DFT results

BiSeI (Pnma)
functional: r2SCAN+D4
volume per atom: 34 Å3/atom
observed: volume = 32.34 Å³/atom (293 K, diffraction)

elpasolite Rb₂KFeF₆
functional: r2SCAN+U
volume per atom: 17 Å3/atom
observed: volume = 17.44 Å³/atom (293 K, diffraction)

LiMoO₂ (C2/m)
functional: r²SCAN
volume per atom: 9 Å3/atom

Ta₄VB₅ (Cmcm), ISPIN = 1
functional: GGA-PBE
volume per atom: 11 Å3/atom

TlLuO₂ (P-3m1)
functional: r2SCAN+rVV10
volume per atom: 16 Å3/atom

BaFe2O2S2 (Fmmm)
functional: r²SCAN
volume per atom: 22 Å3/atom

MnFe₂Co₃ (P-3m1)
functional: r²SCAN
volume per atom: 11 Å3/atom

FeCo₇Cu (R3)
functional: r²SCAN
volume per atom: 11 Å3/atom